γ-tin(IV) nitride by HSE06@PBE (remark: doubtful: the result may owe much to the strain of another method's geometry) -> calculated bandgap energy 1.91 eV [measured: band gap = 1.6 eV (powder, soft X-ray absorption and emission spectroscopy)]
bcc strontium by DFT-PBE -> bulk modulus K 12 GPa [measured: Sr (Fm-3m): bulk modulus = 11.6 GPa (298 K, isothermal)]